## orthorhombic ScPO4 in Cmcm
r2SCAN results
volume: 12 Å³/atom
expt.: ScPO4 (I41/amd): volume = 10.43 Å³/atom (diffraction)

## orthorhombic ReO2N in Cmcm
r2SCAN, of the electrons alone, at long wavelengths results
linear birefringence: 1.446
refractive index n: 2.476

## Cs2Sn2O3 in I213
r2SCAN+rVV10 results
maximum eigenvalue of the hole effective-mass tensor: 0.37 m₀
energy separation to the next band at the valence band maximum: 1.52 eV
smallest splitting between the lowest and next conduction bands near the conduction band minimum: 0.00 eV
minimum VB1–VB2 splitting over states near the VBM: 1.35 eV

## NaPtB in Cmce
r2SCAN, for the best-conducting or the mean polarisation results
lowest plasmon energy ħω_p (highest-conductivity or averaged polarization): 7.14 eV

## orthorhombic Ba2Sr in Cmmm
PBEsol results
logarithmically averaged phonon energy ħω_log: 5.2 meV
twice the first moment of the Eliashberg function α²F(ω): 10 meV²

## cubic OsRhAl2 in Fm-3m
r2SCAN results
volume: 13 Å³/atom

## Fe3Pd in Fm-3m
r2SCAN results
largest atom-resolved magnetic moment: 3.17 Bohr magnetons
magnetization: 2.08 T
magnitude of the spin polarization at the Fermi level: 57 %
energy of the lowest non-ferromagnetic order relative to the ferromagnetic state: 129 meV per magnetic atom

## triclinic Bi2TaSbO8 in P-1
HSE06 results
static relative permittivity: 35

## trigonal CaAl2C2 in P-3m1
r2SCAN results
formation enthalpy: -0.4 eV/atom

## CsNbS2 in R3m
r2SCAN results
formation enthalpy: -1.3 eV/atom

## tetragonal LiCu2NbS4 in P-42m
r2SCAN, of the electrons alone, at long wavelengths results
linear birefringence: 0.481
refractive index n: 2.415

## orthorhombic CdIBr in Pmc21
HSE06 with spin-orbit coupling results
fraction of the CBM spin texture along a single axis (HSE06): 75 %
CBM spin splitting (HSE06): 12 meV
HSE06 band-gap energy (SOC included): 3.14 eV
fraction of the valence-band-edge spin texture along a single axis (HSE06): 66 %
VBM spin splitting (HSE06): 47 meV
Rashba spin-orbit coupling parameter at the bottom of the conduction band in HSE06: 0.43 eV Å

## orthorhombic RbGaGe2O6 in C2221
r2SCAN results
volumetric mass density: 3.84 g cm⁻³
energy relative to competing phases: 58 meV/atom
energy of cohesion: 4.75 eV/atom

## Ti2GeC MAX phase in P63/mmc
r2SCAN results
phonon-limited resistivity along the most conductive direction at 300 K: 16.75 μΩ-cm
resistivity anisotropy ρ_max/ρ_min: 1.37
phonon contribution to the resistivity at 77 K (Ziman formula, r2SCAN meta-GGA): 2.33 μΩ-cm
r2SCAN phonon-limited TCR at 300 K: 0.402 % per K
electron transport lifetime τtr at 300 K (Drude model, r2SCAN): 12.1 fs
ħω_p (r²SCAN): 4.69 eV

## hexagonal Sc5Sn3 in P63/mcm
r2SCAN results
spin polarization of the current (negative for minority spin): 0.0 %
minimum plasma frequency over all directions: 1.64 eV
free-carrier plasma frequency along the direction where it is highest: 1.66 eV
ρ0λ: 37.0 10⁻¹⁶ Ω m²
ρλ along the best axis: 32.6 10⁻¹⁶ Ω m²
resistivity scaling figure of merit ρ0 × λ (worst axis): 39.7 10⁻¹⁶ Ω m²

## monoclinic MnSiP in C2/m
r2SCAN results
volume: 12 Å³/atom